tetragonal zircon BiVO4 in I41/amd, +0.75% biaxial strain in the (001) plane; HSE06; calculated minimum direct energy gap 3.958 eV; elastic strain energy 0.897 meV/atom; mean biaxial stress (tension positive) 1.323 GPa
trifluorophosphine sulfide in Pmn2_1, at 1.5 GPa; HSE06+D3; calculated minimum direct energy gap 6.197 eV
strontium nitride fluoride in R-3m; HSE06; calculated minimum direct energy gap 2.685 eV
CaZn2P2 in P-3m1, +3% biaxial strain in the (0001) plane; HSE06@PBE; calculated minimum direct energy gap 1.311 eV
LiAcPb2Se4 in I4/mmm; HSE06; calculated minimum direct energy gap 1.205 eV
ordered CdSe0.8Te0.2 in R3m; HSE06; calculated minimum direct energy gap 0.862 eV [expt.: CdSe0.8Te0.2 (alloy, P63mc): band gap = 1.56 eV (film, optical absorption)]
PbAs2Te4 in R-3m, in the GeAs2Te4 lattice; HSEsol; calculated minimum direct energy gap 0.759 eV
Li3NbS3Te in R3m; HSE06; calculated minimum direct energy gap 3.367 eV
Ba2H3Br in P-3m1, +3% shear, axes [11-20] and [1-100]; evGW@r²SCAN; calculated minimum direct energy gap 4.859 eV
Mg2Cd5STe6 in R3m; B3LYP+SOC; calculated minimum direct energy gap 1.114 eV
AgZn2AlS4 in I-42m; r²SCAN+D4; calculated minimum direct energy gap 2.471 eV
Ba2AlTaO6 in Fm-3m, at 5 GPa; HSE06; calculated minimum direct energy gap 4.819 eV
HfZr2SiO8 in I-42m, at 5 GPa; PBEsol; calculated minimum direct energy gap 4.491 eV
wurtzite zinc monoxide in P6_3mc, ε_biax = +1.2% in the (10-10) plane; TASK; calculated minimum direct energy gap 2.058 eV [expt.: unstrained ZnO (P63mc): band gap = 3.2 eV (bulk)]
ordered Sr0.8Ba0.2O in I4/mmm; r²SCAN+D4; calculated minimum direct energy gap 2.677 eV
NaMgAs in P4/nmm; PBEsol; calculated minimum direct energy gap 0.995 eV
RbY2InS4 in P-6m2, -2% biaxial strain in the (11-20) plane; DD-RSH-CAM; calculated minimum direct energy gap 3.230 eV
ScInAl2N4 in P2/m, at 2 GPa; r2SCAN; calculated minimum direct energy gap 2.336 eV
MgCdZnO3 in P3m1, under uniaxial strain of +1.5% in the [1-100] direction; DD-r²SCANH; calculated minimum direct energy gap 2.281 eV
BaPbHgO2Br2 in Cm; revM06; calculated minimum direct energy gap 5.568 eV
Ge6SiO8 in F-43m; sX-LDA; calculated minimum direct energy gap 3.234 eV
CuAgCdSiTe4 in I-4; HSE06; calculated minimum direct energy gap 1.157 eV
Cs2MgSiTe4 in I-42m; GW (G0W0@HSE06); calculated minimum direct energy gap 3.289 eV
SrZn2As2 in P-3m1, in the SrZn2P2 lattice; PBEsol; calculated minimum direct energy gap 0.639 eV
GaAl6P4As3 in R3m, ε_biax = +1% in the (11-20) plane; TASK; calculated minimum direct energy gap 2.536 eV
In2GaAlO6 in P-6m2, ε_biax = +0.8% in the (0001) plane; HSE06; calculated minimum direct energy gap 3.777 eV
Rb2AuBr in Fm-3m; vdW-DF-cx; calculated minimum direct energy gap 3.261 eV
H2InBr5 in P1; HSE06+D3(BJ); calculated minimum direct energy gap 4.019 eV
ordered AlAs0.25Sb0.75 in Amm2, at 1 GPa; revTPSS; calculated minimum direct energy gap 0.636 eV
FeAl3 in P42/mnm; PBEsol (remark: doubtful: the gap is so narrow that the bands may be crossed or inverted); calculated minimum direct energy gap 0.668 eV
hexagonal lanthanum sesquioxide, uniaxial [11-20] strain of +3%, laterally clamped; HSE06; calculated minimum direct energy gap 5.437 eV [expt.: La2O3 (C-form, Ia-3): optical gap = 5.6 eV (film, onset of strong absorption, UV absorption edge)]
Ga5PAs2Sb2 in Imm2; r²SCANh; calculated minimum direct energy gap 1.088 eV